berndtite (SnS2) in P-3m1, atomically thin sheet, thickness 1 layer
functional: r2SCAN
conduction band minimum below the vacuum level: 5.19 eV
observed: SnS2 (P-3m1): electron affinity 4.16 eV (single crystal, 300 K, slight surface contamination, possible band bending, XPS and IPES)

TaGaO4 in I4_1/amd, (110) facet, 9.1 Å thin film
functional: r2SCAN+D3(BJ)+SOC
remark: doubtful: it includes the strain energy of another functional's geometry
surface energy per unit area: 1.26 J m-2

wurtzite HgTe, (10-10) facet, 16.0 Å thin film
functional: PBEsol+D3
ionization potential (IP): 4.95 eV
observed: HgTe (F-43m): ionisation energy 5.5 eV (photoelectric threshold)

Sn2Ge2Hf3SiO16 in Pmm2
functional: PBEsol
E_f: -2.43 eV/atom

B2 MnV, (110) facet, 4.0 Å thin film
functional: LDA
remark: doubtful
surface energy per unit area: 3.43 J m-2

AsP, (11-20)-cut slab, thickness of about 9 Å, with substitution of the outermost As by Ge
functional: PBE
workfunction: 4.89 eV

In4TeSe2S in P3m1, aluminum-for-indium substitution (Al_In) (site 1 of 4), 1 of 16 replaced
functional: PBE0@PBE
calculated maximum bandgap in the neighbourhood of the Fermi energy: 1.559 eV
calculated highest occupied to lowest unoccupied eigenvalue gap: 1.559 eV

AuPd in P4/nmm
functional: PBEsol
remark: doubtful
near-Fermi-level density of states (DOS, window half-width ≈ 0.2 eV): 0.839 states/eV per atom

WCoP in Pnma, (010) facet, 5.6 Å thin film
functional: BLYP
calculated Eg: 0.00 eV

ordered CdSe0.4Te0.6 in Cm, neutral antisite cadmium on the tellurium sublattice (Cd_Te) (site 3 of 3), simulation box of 30 atoms
functional: HSE06@PBE
calculated highest occupied to lowest unoccupied eigenvalue gap: 0.734 eV

Na2KCl3 in Immm
functional: r2SCAN+D3(BJ)
hole eff. mass (directional harmonic avg.): 1.511 m0
GH: 14.20 GPa
E_Hill: 35.88 GPa
polycrystalline Poisson's ratio ν (Hill average): 0.263
polycrystalline longitudinal sound velocity: 4.525 km/s

GaAgSeTe in Cm, (010) facet, 7.9 Å thin film
functional: optB88-vdW
remark: doubtful: the cells may differ in a second way, such as a distortion that only some of them made, so their differences needn't come from the stated change
workfunction: 4.43 eV

Cd2SeTe in P3m1, (11-20) surface, 8.9 Å film
functional: r2SCAN
conduction band minimum below the vacuum level: 3.93 eV

TeSe in C2, (100) facet, 16.7 Å thin film
functional: MS2
conduction band minimum below the vacuum level: 4.93 eV

C40 VSi2 in P6_222, (0001) facet, 10.5 Å thin film
functional: PBEsol
workfunction: 4.19 eV
observed: VSi2 (P6422): work function 4.63 eV (photoemission in ultrahigh vacuum)

CdSiBi2 in I-42d
functional: r2SCAN
lattice constant a: 6.576 angstrom
lattice parameter c: 12.45 angstrom
theoretical density: 6.892 g/cc
average nearest-neighbor distance: 2.751 angstrom
average distance from Cd to its 4 nearest neighbors: 2.900 angstrom